PBE+D3(BJ) predicts that ZnSnO2 [P4mm] has a cell volume per atom of 17 Å^3/atom. DFT-PBEsol gives orthorhombic tridymite (SiO2) [C2221] (-1% biaxial strain in the (001) plane) a cell volume per atom of 15 Å^3/atom. Experimentally, unstrained SiO2 (C2221) has a volume of 15.08 Å³/atom (diffraction). DFT-r2SCAN gives 2H-silicon carbide (+0.75% biaxial strain in the (0001) plane) a cell volume per atom of 11 Å^3/atom. In experiments on unstrained SiC (P63mc), the volume is 10.34 Å³/atom (diffraction). PET-OMat-S (machine-learned potential) gives Sc2InGaN4 [P21/m] (-0.8% biaxial strain in the (001) plane) a cell volume per atom of 11 Å^3/atom. PET-MAD-S 1.6 (machine-learned potential) predicts that AuNiPdSn [P3m1] (+2.4% biaxial strain in the (11-20) plane) has a cell volume per atom of 18 Å^3/atom. PET-MAD-S 1.6 (machine-learned potential) predicts that SrPbGeO4 [P212121] has a cell volume per atom of 16 Å^3/atom. DFT-r2SCAN predicts that indium [I-43d] has a cell volume per atom of 27 Å^3/atom. Experimentally, In (I4/mmm) has a volume of 26.02 Å³/atom (diffraction). PET-MAD-S 1.6 (machine-learned potential) predicts that KAu3S2 [C2/m] (+0.75% uniaxial strain along [001]) has a cell volume per atom of 27 Å^3/atom. PET-OMat-S (machine-learned potential) gives C15 GdRh2 a cell volume per atom of 18 Å^3/atom. DFT-PBE gives ScGa3O6 [Cm] a cell volume per atom of 12 Å^3/atom. DFT-PBEsol predicts that HfNbCN [P4/mmm] has a cell volume per atom of 11 Å^3/atom. rev-vdW-DF2 gives Au2CuIn [Pmmm] a cell volume per atom of 17 Å^3/atom.